Calculated properties

Calculations on LuZr3 in P-6m2 with PBEsol yield a volume of 23.4 Å³ per atom. With WC, we obtain for β-GaN (+1.5% [111] uniaxial strain) a volume of 11.5 Å³ per atom. When unstrained GaN (P63mc) is measured, the volume is 11.52 Å³/atom (diffraction). With PET-OMat-S (machine-learned potential), we obtain for ScCu₂Si₂ in Fmmm, no. 69 a volume of 14.7 Å³ per atom. Calculations on PbCdO₂ in Pnma, no. 62 (at p = 8 GPa) with r²SCAN+SOC yield a volume of 15.0 Å³ per atom. With B3LYP, we obtain for NiSnO₃ in R-3, no. 148 (-2.25% [11-20] uniaxial strain) a volume of 11.4 Å³ per atom. Calculations on ZrPdZnIn in Imm2, no. 44 with PBEsol yield a volume of 17.4 Å³ per atom. With PET-MAD-S 1.6 (machine-learned potential), we obtain for In₃P₂As in Imm2, no. 44 a volume of 26.6 Å³ per atom. Calculations on InGa₂As₂Sb in Cm, no. 8 with r2SCAN yield a volume of 26.8 Å³ per atom.